Simulation summary

Within PW91, InN3ScY (I4mm) is found to have a computed direct band gap of 0.649 eV.
Within PW91, CuAl2-type AgIn2 (remark: doubtful: it includes the strain energy of another functional's geometry) is found to have a formation energy from the elements of -0.01 eV/atom.
Measurements on unstrained Au (Fm-3m) find an electron–phonon coupling constant of 0.13 (femtosecond pump-probe reflectivity). gold (Au) ((110) in-plane biaxial strain of +3%, no out-of-plane cell relaxation) was studied in DFT-PBEsol, where its λep equals 0.233 and its electron mean free path λ (300 K) equals 25.26 nm.
When Li3Sb (Fm-3m) is measured, the smallest direct gap is 3.1 eV (film, optical). lithium antimonide (Li3Sb) (Fm-3m) was studied in DFT-PBE, where its computed direct band gap equals 2.260 eV.